ThCr2Si2-type Ir2YSi2
functional: DFT-r2SCAN
pressure shift rate of the highest-frequency vibrational mode: 5.0 cm-1/GPa
Grüneisen parameter γi of the highest-wavenumber mode: 1.95
lowest mode gamma of vibrations at 50 cm-1 or higher: 1.21
bulk modulus of elasticity: 188 GPa

AlFeCo2 in P4/mmm, tetragonal
functional: DFT-r2SCAN
pressure shift rate of the highest-frequency vibrational mode: 3.3 cm-1/GPa
Grüneisen parameter γi of the highest-wavenumber mode: 1.78
lowest mode gamma of vibrations at 50 cm-1 or higher: 1.44
bulk modulus of elasticity: 198 GPa

Ta3GdO9 in P2_1/m, monoclinic
functional: DFT-r2SCAN
pressure shift rate of the highest-frequency vibrational mode: 2.2 cm-1/GPa
Grüneisen parameter γi of the highest-wavenumber mode: 0.34
lowest mode gamma of vibrations at 50 cm-1 or higher: 0.0
bulk modulus of elasticity: 147 GPa

Ni2ScSi3 in I4/mmm, tetragonal
functional: DFT-r2SCAN
pressure shift rate of the highest-frequency vibrational mode: 4.6 cm-1/GPa
Grüneisen parameter γi of the highest-wavenumber mode: 1.47
lowest mode gamma of vibrations at 50 cm-1 or higher: 0.0
bulk modulus of elasticity: 148 GPa

GaPd2Y in Pnma, orthorhombic
functional: DFT-r2SCAN
pressure shift rate of the highest-frequency vibrational mode: 4.0 cm-1/GPa
Grüneisen parameter γi of the highest-wavenumber mode: 1.92
lowest mode gamma of vibrations at 50 cm-1 or higher: 1.1
bulk modulus of elasticity: 117 GPa

ordered Mg0.25Cd0.75Te in I-42m, tetragonal
functional: r2SCAN+rVV10
pressure shift rate of the highest-frequency vibrational mode: 10.5 cm-1/GPa
Grüneisen parameter γi of the highest-wavenumber mode: 1.72
lowest mode gamma of vibrations at 50 cm-1 or higher: -1.3
bulk modulus of elasticity: 42 GPa

quadruple perovskite Ru4Cu3LaO12
functional: DFT-r2SCAN
pressure shift rate of the highest-frequency vibrational mode: 4.8 cm-1/GPa
Grüneisen parameter γi of the highest-wavenumber mode: 1.92
lowest mode gamma of vibrations at 50 cm-1 or higher: 0.03
bulk modulus of elasticity: 234 GPa

La6Pd13Zn4 in Im-3m
functional: DFT-r2SCAN
pressure shift rate of the highest-frequency vibrational mode: 4.7 cm-1/GPa
Grüneisen parameter γi of the highest-wavenumber mode: 2.59
lowest mode gamma of vibrations at 50 cm-1 or higher: 0.6
bulk modulus of elasticity: 105 GPa

Sc6Ru7Al16 in Fm-3m
functional: DFT-r2SCAN
pressure shift rate of the highest-frequency vibrational mode: 4.8 cm-1/GPa
Grüneisen parameter γi of the highest-wavenumber mode: 1.76
lowest mode gamma of vibrations at 50 cm-1 or higher: 1.1
bulk modulus of elasticity: 139 GPa

Ag3SI in R3
functional: DFT-r2SCAN
pressure shift rate of the highest-frequency vibrational mode: 8.9 cm-1/GPa
Grüneisen parameter γi of the highest-wavenumber mode: 1.68
lowest mode gamma of vibrations at 50 cm-1 or higher: 1.43
bulk modulus of elasticity: 47 GPa

In2SnSe in I-42d
functional: r2SCAN+rVV10
pressure shift rate of the highest-frequency vibrational mode: 5.2 cm-1/GPa
Grüneisen parameter γi of the highest-wavenumber mode: 1.12
lowest mode gamma of vibrations at 50 cm-1 or higher: -0.6
bulk modulus of elasticity: 43 GPa

B2 RuTi in Pm-3m, cubic
functional: DFT-r2SCAN
pressure shift rate of the highest-frequency vibrational mode: 2.3 cm-1/GPa
Grüneisen parameter γi of the highest-wavenumber mode: 2.35
lowest mode gamma of vibrations at 50 cm-1 or higher: 2.35
bulk modulus of elasticity: 230 GPa

2H-TaS2
functional: r2SCAN+rVV10
pressure shift rate of the highest-frequency vibrational mode: 6.2 cm-1/GPa
Grüneisen parameter γi of the highest-wavenumber mode: 0.54
lowest mode gamma of vibrations at 50 cm-1 or higher: 0.19
bulk modulus of elasticity: 35 GPa

Al12W in Im-3, cubic
functional: DFT-r2SCAN
pressure shift rate of the highest-frequency vibrational mode: 5.3 cm-1/GPa
Grüneisen parameter γi of the highest-wavenumber mode: 1.31
lowest mode gamma of vibrations at 50 cm-1 or higher: -0.2
bulk modulus of elasticity: 95 GPa

Sr6CoC2N7 in P2_12_12, orthorhombic
functional: DFT-r2SCAN
pressure shift rate of the highest-frequency vibrational mode: 5.4 cm-1/GPa
Grüneisen parameter γi of the highest-wavenumber mode: 0.16
lowest mode gamma of vibrations at 50 cm-1 or higher: 0.12
bulk modulus of elasticity: 63 GPa

GdBaO3 in Imma, orthorhombic
functional: DFT-r2SCAN
pressure shift rate of the highest-frequency vibrational mode: 6.6 cm-1/GPa
Grüneisen parameter γi of the highest-wavenumber mode: 1.19
lowest mode gamma of vibrations at 50 cm-1 or higher: 0.32
bulk modulus of elasticity: 103 GPa

GaPdSc in Pnma, orthorhombic
functional: DFT-r2SCAN
pressure shift rate of the highest-frequency vibrational mode: 5.4 cm-1/GPa
Grüneisen parameter γi of the highest-wavenumber mode: 2.25
lowest mode gamma of vibrations at 50 cm-1 or higher: 0.7
bulk modulus of elasticity: 111 GPa

Zr6RuTe2 in P-62m
functional: DFT-r2SCAN
pressure shift rate of the highest-frequency vibrational mode: 3.0 cm-1/GPa
Grüneisen parameter γi of the highest-wavenumber mode: 1.64
lowest mode gamma of vibrations at 50 cm-1 or higher: 0.9
bulk modulus of elasticity: 122 GPa

6R-CaSi2 in R-3m, rhombohedral
functional: DFT-r2SCAN
pressure shift rate of the highest-frequency vibrational mode: 8.4 cm-1/GPa
Grüneisen parameter γi of the highest-wavenumber mode: 1.20
lowest mode gamma of vibrations at 50 cm-1 or higher: 0.05
bulk modulus of elasticity: 65 GPa

ordered Ga0.5Al0.5N in P3m1, trigonal
functional: DFT-r2SCAN
pressure shift rate of the highest-frequency vibrational mode: 4.3 cm-1/GPa
Grüneisen parameter γi of the highest-wavenumber mode: 1.23
lowest mode gamma of vibrations at 50 cm-1 or higher: -0.2
bulk modulus of elasticity: 205 GPa

IrBa3O7 in P4/mbm, tetragonal
functional: DFT-r2SCAN
pressure shift rate of the highest-frequency vibrational mode: 4.4 cm-1/GPa
Grüneisen parameter γi of the highest-wavenumber mode: 0.49
lowest mode gamma of vibrations at 50 cm-1 or higher: -0.02
bulk modulus of elasticity: 82 GPa

epsilon-Cu3Sb in Pmmn
functional: DFT-r2SCAN
pressure shift rate of the highest-frequency vibrational mode: 2.7 cm-1/GPa
Grüneisen parameter γi of the highest-wavenumber mode: 1.22
bulk modulus of elasticity: 91 GPa

AlLaGe in I4_1md, tetragonal
functional: DFT-r2SCAN
pressure shift rate of the highest-frequency vibrational mode: 6.4 cm-1/GPa
Grüneisen parameter γi of the highest-wavenumber mode: 1.34
lowest mode gamma of vibrations at 50 cm-1 or higher: 1.32
bulk modulus of elasticity: 74 GPa

γ-TiH in P4_2/mmc, tetragonal
functional: DFT-r2SCAN
pressure shift rate of the highest-frequency vibrational mode: 11.5 cm-1/GPa
Grüneisen parameter γi of the highest-wavenumber mode: 1.08
lowest mode gamma of vibrations at 50 cm-1 or higher: 0.94
bulk modulus of elasticity: 136 GPa

GaNiAg2F7 weberite
functional: r2SCAN+U
pressure shift rate of the highest-frequency vibrational mode: 8.0 cm-1/GPa
Grüneisen parameter γi of the highest-wavenumber mode: 1.18
lowest mode gamma of vibrations at 50 cm-1 or higher: -1.5
bulk modulus of elasticity: 86 GPa

AlCo4Mn3 in I4/mmm, tetragonal
functional: DFT-r2SCAN
pressure shift rate of the highest-frequency vibrational mode: 3.2 cm-1/GPa
Grüneisen parameter γi of the highest-wavenumber mode: 1.80
lowest mode gamma of vibrations at 50 cm-1 or higher: 1.35
bulk modulus of elasticity: 201 GPa

Co23Zr6 in Fm-3m, cubic
functional: DFT-r2SCAN
pressure shift rate of the highest-frequency vibrational mode: 3.8 cm-1/GPa
Grüneisen parameter γi of the highest-wavenumber mode: 2.07
lowest mode gamma of vibrations at 50 cm-1 or higher: 0.97
bulk modulus of elasticity: 173 GPa

η-Ni3Mo3C
functional: DFT-r2SCAN
pressure shift rate of the highest-frequency vibrational mode: 4.3 cm-1/GPa
Grüneisen parameter γi of the highest-wavenumber mode: 2.02
lowest mode gamma of vibrations at 50 cm-1 or higher: 0.9
bulk modulus of elasticity: 282 GPa

CrIn3F6 in R-3, rhombohedral
functional: r2SCAN+U
pressure shift rate of the highest-frequency vibrational mode: 3.0 cm-1/GPa
Grüneisen parameter γi of the highest-wavenumber mode: 0.15
lowest mode gamma of vibrations at 50 cm-1 or higher: -0.34
bulk modulus of elasticity: 25 GPa

C49 TiSi2
functional: DFT-r2SCAN
pressure shift rate of the highest-frequency vibrational mode: 3.9 cm-1/GPa
Grüneisen parameter γi of the highest-wavenumber mode: 1.06
lowest mode gamma of vibrations at 50 cm-1 or higher: 0.98
bulk modulus of elasticity: 130 GPa
experimental value: TiSi2 (Fddd): bulk modulus = 148.9 GPa (single crystal, Hill average of Nakamura's measured elastic constants)

cubic ScF3
functional: DFT-r2SCAN
pressure shift rate of the highest-frequency vibrational mode: 15.2 cm-1/GPa
Grüneisen parameter γi of the highest-wavenumber mode: 3.20
lowest mode gamma of vibrations at 50 cm-1 or higher: -2.8
bulk modulus of elasticity: 99 GPa
experimental value: bulk modulus = 60 GPa (powder, high-pressure diffraction in silicone oil)

monoclinic VLaO4
functional: DFT-r2SCAN
pressure shift rate of the highest-frequency vibrational mode: 3.6 cm-1/GPa
Grüneisen parameter γi of the highest-wavenumber mode: 0.42
lowest mode gamma of vibrations at 50 cm-1 or higher: -0.8
bulk modulus of elasticity: 105 GPa
experimental value: bulk modulus = 106 GPa (equation of state)